1. rock-salt titanium nitride, at p = 6 GPa: GFN1-xTB (tight binding) atomic volume 9.0 Å^3/atom; vs experiment: TiN (Fm-3m) at ambient pressure: volume = 9.51 Å³/atom (diffraction)
2. MgPtTiO4 (Imma), -2% uniaxial strain along [001]: MACE-MPA-0 (machine-learned potential) atomic volume 12.0 Å^3/atom
3. C15 SrPd2: r2SCAN meta-GGA bulk modulus 91 GPa
4. NaScSe2 (I41/amd): PET-MAD-S 1.6 (machine-learned potential) atomic volume 22.4 Å^3/atom
5. hafnium titanate (P21/m), (010) biaxial strain, ε∥ = +2.4%, ε⊥ = 0: GGA-PBE mean nearest-neighbor separation 1.923 Å, distance from titanium to the closest atom in its first coordination shell 1.757 Å, maximum distance from Ti to its first-shell neighbors 2.036 Å
6. D022 TaAl3 (I4/mmm): GGA-PBEsol (remark: without LO-TO splitting) top zone-centre optical mode 361 1/cm
7. cubic zinc telluride: PBE+SOC calculated bandgap energy 1.04 eV; vs experiment: band gap = 2.26 eV
8. MoCSi (I4mm): LAK mean density of states in a window of roughly ±0.2 eV centred on EF 0.363 states/eV per atom, ⟨vF⟩ 4.992 10⁵ m/s
9. WNi2Al (Fm-3m), lattice fixed to that of WRu2Al: GGA-PBEsol mean density of states in a window of roughly ±0.2 eV centred on EF 0.740 states/eV per atom, ⟨vF⟩ 3.466 10⁵ m/s, largest local spin magnetic moment μ_spin 0.000 μB
10. KMgNiO6I (P312), (0001) biaxial strain, ε = +1.2%: GGA-PBEsol magnetic moment per atom 0.20 Bohr magnetons per atom
11. Ga2Al2BP5 (R3m), -4.5% [11-20] uniaxial strain: r2SCAN meta-GGA hole effective mass (harmonic mean over directions) 0.304 m₀
12. Pb2GeSiO8 (I-4), lattice fixed to that of Sn2GeSiO8: r2SCAN meta-GGA mean nearest-neighbor separation 1.766 Å
13. Li2ZrTeO6 (R3): GGA-PBE lowest optical phonon frequency at Γ (imaginary shown as negative) 161.9 1/cm, average high-frequency dielectric constant 4.362, mean long-wavelength refractive index 2.088, birefringence n∥ − n⊥ relative to the optic axis 0.054
14. MoCr2Si6 (C222), -0.8% biaxial strain in the (001) plane: GGA-PBE maximum distance from Si to its first-shell neighbors 2.626 Å, out-of-plane strain ε⊥ for the (001) orientation 0.441 %
15. NaPdCdGa2 (P4/nmm): rev-vdW-DF2 (remark: doubtful) mean density of states in a window of roughly ±0.2 eV centred on EF 0.326 states/eV per atom
16. InB5P6 (Amm2): GGA-PBE (remark: doubtful: it includes the strain energy of another functional's geometry) ΔHf 0.28 eV/atom
17. WPtS4 (R3m): GFN1-xTB (tight binding) (remark: doubtful: it relaxed to a cell whose proportions differ from the given one's by over 8%) atomic volume 16.3 Å^3/atom
18. Sn6C5Ge (P31m): MACE-MPA-0 (machine-learned potential) lowest optical phonon frequency at Γ (imaginary shown as negative) 79.89 1/cm
19. rubidium niobate (P4mm): GGA-PBEsol calculated density 4.709 g/cm³, mean nearest-neighbor separation 2.079 Å, a 3.825 Å, mean Rb-site bond distance (CN = 12) 3.191 Å
20. HfTiN (Cmmm), -0.5% [100] uniaxial strain: GGA-PBEsol atomic volume 13.5 Å^3/atom
21. CdPSe3, free-standing 2D crystal, in-plane εxx = εyy = +2%: PET-MAD-S 1.6+D3(BJ) (machine-learned potential) (remark: doubtful; without LO-TO splitting) top zone-centre optical mode 458 1/cm
22. 4H-tin disulfide (P63mc): PET-OMAD-S+D3(BJ) (machine-learned potential) bulk modulus 44 GPa; vs experiment: SnS2 (berndtite, P-3m1): bulk modulus = 29 GPa (single crystal, linear P-V fit to 5 GPa, static compression)
23. AlBN2 (P3m1), -4.5% biaxial strain in the (0001) plane: PET-MAD-S 1.6 (machine-learned potential) atomic volume 7.5 Å^3/atom
24. WMoSSe3 (P3m1), sheared by +1.5% between the [1-100] and [11-20] axes: GGA-PBE hole effective mass (harmonic mean over directions) 0.917 m₀